Calculated properties

hexagonal sodium hafnate (Na2HfO3) (space group No. 193); PBE; energy of formation -2.42 eV/atom
Ba2CoSi2O7 (space group P-421m); PBEsol; energy of formation -2.64 eV/atom
monoclinic calcium chromite (CaCr2O4) (space group No. 11); r2SCAN; energy of formation -2.72 eV/atom; vs experiment: CaCr2O4 (Pnma): formation enthalpy -1830 kJ/mol (298 K, thermochemical tables)
tetragonal ThUSb2As2 (space group No. 139); r2SCAN+rVV10; energy of formation -0.94 eV/atom
tetragonal HgInGaSe4 (space group No. 82); HSE06+D3; energy of formation -0.59 eV/atom
KIr2Sb2 (space group I4/mmm); r2SCAN; energy of formation -0.36 eV/atom
tetragonal NaCd2InTe4 (space group No. 121); HSE06; energy of formation -0.65 eV/atom
MnAlSb2O6 (space group P1); r2SCAN+rVV10; energy of formation -2.06 eV/atom
cubic cesium hexafluoromanganate(IV) (Cs2MnF6) (space group No. 225); r2SCAN+U+rVV10; energy of formation -2.96 eV/atom
orthorhombic iron antimonate (FeSbO4) (space group No. 30); r2SCAN+U; energy of formation -1.68 eV/atom
CoThN (space group P4/nmm); r2SCAN; energy of formation -0.97 eV/atom
monoclinic CrSbF8 (space group No. 12); r2SCAN+U; energy of formation -2.67 eV/atom
NiAs-type CrSe (space group P63/mmc); r2SCAN+rVV10; energy of formation -0.68 eV/atom
monoclinic scandium oxyfluoride (space group No. 14); r2SCAN; energy of formation -4.09 eV/atom
norsethite barium magnesium carbonate (space group No. 166); HSE06; energy of formation -2.24 eV/atom; vs experiment: formation enthalpy -2351 kJ/mol (powder, 298.15 K, temperature dependence of the solubility product)
monoclinic CrFeSi2 (space group No. 4); r2SCAN; energy of formation -0.21 eV/atom
CaMg(AsO4)F (space group C2/c); r2SCAN; energy of formation -2.73 eV/atom
orthorhombic Ba2CeO4 (space group No. 64); r2SCAN; energy of formation -3.24 eV/atom
tetragonal Yb2InGe2 (space group No. 127); r2SCAN; energy of formation -0.72 eV/atom
monoclinic CsHgSbTe3 (space group No. 9); r2SCAN+rVV10; energy of formation -0.51 eV/atom
rhombohedral PbBiSbTe4 (space group No. 166); r2SCAN; energy of formation -0.28 eV/atom
La2Mg17 (space group R-3m); r2SCAN; energy of formation -0.09 eV/atom
orthorhombic barium monoferrite (BaFe2O4) (space group No. 36); r2SCAN; energy of formation -2.18 eV/atom
monoclinic OsMoCl8 (space group No. 3); r2SCAN+U; energy of formation -0.81 eV/atom
trigonal SrSiI (space group No. 164); optB86b-vdW; energy of formation -0.99 eV/atom
hexagonal LaPdBi (space group No. 194); r2SCAN+rVV10; energy of formation -1.03 eV/atom
trigonal K4Hf5O12 (space group No. 164); HSE06; energy of formation -3.06 eV/atom
trigonal rubidium iron molybdate (RbFeMo2O8) (space group No. 147); r2SCAN; energy of formation -2.08 eV/atom
orthorhombic Tc3Rh (space group No. 59); r2SCAN; energy of formation -0.15 eV/atom
rhombohedral CoFe2RuO6 (space group No. 146); r2SCAN+U; energy of formation -1.43 eV/atom
orthorhombic YPtGe (space group No. 44); r2SCAN; energy of formation -1.24 eV/atom
orthorhombic Hf2IrGe (space group No. 38); r2SCAN; energy of formation -0.88 eV/atom